Simulation summary

Compound & Space group & System & Functional & Remark & Result & experiment \\
\hline
Ga₂Si₂O₇ & P-1, triclinic & - & HSE & - & computed band gap 5.78 eV & - \\
MoCu₃Se₄ & P-43m, cubic & double counting: fixed, kelvin: 600 & PBEsol+DMFT at 600 K with a fixed double counting & - & magnetic-ion contribution to the states at the poorer edge of the DMFT gap (0 if there is no gap or a wide band sets it) 0.00 % & - \\
CrZr₅Sb₂ & I4/mcm, tetragonal & - & r²SCAN & - & heat of formation -0.54 eV per atom & - \\
wurtzite-stannite CdCu₂SiS₄ & - & - & derived from DFT (r2SCAN) & - & energy gap Eg of the r²SCAN calculation used as input to G₀W₀ 1.41 eV & - \\
Ru₄MnHf₅ & P4/mmm, tetragonal & - & the RPA on formation and cohesion (on r2SCAN's orbitals) & - & RPA cohesive energy 6.74 eV per atom & - \\
CoHf₅(0 1 1) surface & Cmcm, orthorhombic & ISPIN = 1 & r²SCAN & - & E_surf 2.09 J m⁻² & - \\
ZnK₂Te₂ & Ibam, orthorhombic & - & G0W0 from r2SCAN & - & computed direct–fundamental quasiparticle gap difference (G₀W₀, electron–hole interaction neglected) 0.13 eV & - \\
CoAl2O4 & Fd-3m & start: r²SCAN & DFT (r2SCAN) & - & energy gap Eg of the r²SCAN calculation used as input to G₀W₀ 2.29 eV & - \\
InMg₂(0001) surface & P-62m, hexagonal & - & r²SCAN & - & E_surf 0.65 J m⁻² & - \\
Sn₃Ti₇H₂ & Cmmm, orthorhombic & - & r²SCAN & - & V/N 15.3 Å³ per atom & - \\
Rh₇Tb₄Sb₆(1 1 1) surface & Im-3m, cubic & - & r²SCAN & - & E_surf 1.11 J m⁻² & - \\
MnHg₃S₄ & R3m, rhombohedral & - & HSE & - & computed energy gap including spin-orbit interaction 0.90 eV; mass per unit volume 6.51 g/cm³; ΔE vs. competing phases 9 meV/atom & - \\
CuGeSiP₃ & Cm, monoclinic & - & r²SCAN & - & bulk modulus 98 GPa & - \\
FeMnP₂ & Pmc2₁, orthorhombic & - & r²SCAN & - & mass per unit volume 6.06 g/cm³; ΔE vs. competing phases 4 meV/atom; atomization energy per atom 4.17 eV per atom; total DOS at the Fermi energy 0.32 per eV per atom & - \\
InTeS & P2₁/c, monoclinic & - & G0W0 with the Wannier-Mott model (from r2SCAN) & - & lowest direct exciton energy (G0W0+BSE) 1.18 eV & - \\
Hf2ZrN4 & Pnma & - & HSE & - & computed lowest direct bandgap 0.54 eV & - \\
Ca₁₀P₆O₂₄Se & P-3, trigonal & - & r²SCAN & - & net spin moment 0.00 μB per atom & - \\
MnY₂S₄ & Cmc2₁, orthorhombic & - & r²SCAN & - & bulk modulus 76 GPa & - \\
GaNiZr & P-62c, hexagonal & - & r²SCAN & - & V/N 15.5 Å³ per atom & - \\
AlNb₄C₂ & P6₃/mmc, hexagonal & - & GGA-PBEsol & - & V/N 14.1 Å³ per atom & - \\
PN₂H & P2₁2₁2₁, orthorhombic & - & diffusion Monte Carlo on cohesion (with LDA's fixed nodes) & - & DMC atomization energy per atom 4.32 eV per atom & - \\
SnBeAg₂Se₄ & I-42m, tetragonal & - & r2SCAN+rVV10 & - & net spin moment 0.00 μB per atom & - \\
ZnAl2GeN4 & I-42m & (111) surface & r²SCAN & may be polar & E_surf 2.69 J m⁻² & - \\
Ba₃P₂Se₈ & P2₁/c, monoclinic & - & r2SCAN+rVV10 & - & heat of formation -1.31 eV per atom & - \\
Mo₂Ba₃O₈ & C2/c, monoclinic & - & r²SCAN & - & shear elastic modulus 23 GPa; E 60 GPa & - \\
MnCd₄Te₅ & I-4, tetragonal & - & HSE & - & computed lowest direct bandgap 1.93 eV; computed energy gap including spin-orbit interaction 1.71 eV & Cd0.8Mn0.2Te (alloy, F-43m): band gap = 1.9 eV (0 K, band-edge photoluminescence); MnCd4Te5 (alloy, F-43m): band gap = 1.72 eV (UV-visible-NIR absorption edge) \\
AlNaP & C2/m, monoclinic & - & r²SCAN & - & bulk modulus 44 GPa & - \\
Zn₂MgTe₃ & Cc, monoclinic & - & the RPA on the volume (on r2SCAN's orbitals) & - & equilibrium volume V0 within the random phase approximation (RPA) 30.15 Å³ per atom & - \\
Mg2MnF6 & P42/mnm & (210) surface & r2SCAN+U & - & E_surf 0.82 J m⁻² & - \\
Fe5Ni2 & I4/mmm & - & r²SCAN & - & mass per unit volume 8.17 g/cm³; ΔE vs. competing phases 35 meV/atom; atomization energy per atom 4.70 eV per atom; total DOS at the Fermi energy 0.63 per eV per atom & - \\
CaGeB₂O₆ & R-3, rhombohedral & - & r²SCAN & - & V/N 10.0 Å³ per atom & - \\
ZrMn2 & P63/mmc & (11-22) surface & r²SCAN & - & E_surf 1.96 J m⁻² & - \\